DFT results

1. MnHg2S3 (I-4m2, #119): PBE (remark: doubtful: it includes the strain energy of another functional's geometry) formation enthalpy -0.54 eV/atom
2. ZnO (P6_3/mmc, #194): r2SCAN+rVV10 (remark: doubtful: it includes the strain energy of another functional's geometry) formation enthalpy -1.38 eV/atom; vs measured: ZnO (zincite, P63mc): formation enthalpy -348.28 kJ/mol, or -1.8048 eV/atom (298 K)
3. InAl6 (C2/m): PET-OMat-S (machine-learned potential) formation enthalpy 0.08 eV/atom
4. ordered GaP0.5As0.25Sb0.25 (Cm, #8): LDA formation enthalpy -0.30 eV/atom
5. CrFeRh4Ge2 (R-3m, #166): PBE (remark: doubtful: it includes the strain energy of another functional's geometry) formation enthalpy -0.26 eV/atom
6. AuAgSn2 (Imm2): LDA formation enthalpy -0.13 eV/atom
7. wurtzite GaN (P6_3mc, #186): PBEsol formation enthalpy -0.63 eV/atom; vs measured: formation enthalpy -100 kJ/mol
8. ordered Ba0.5Sr0.5RuO3 (P4/mmm, #123): PBE formation enthalpy -1.76 eV/atom
9. AuInSe2 (P3m1, #156): AM05 formation enthalpy -0.23 eV/atom
10. NaCuSe (P4/nmm): PET-MAD-S 1.6 (machine-learned potential) formation enthalpy -0.73 eV/atom
11. Ni3B (Pnma, #62): r²SCAN formation enthalpy -0.25 eV/atom; vs measured: formation enthalpy -88.9 kJ/mol (orthorhombic, 298 K)
12. Nb3WSi8 (Immm, #71): MACE-MPA-0 (machine-learned potential) formation enthalpy -0.45 eV/atom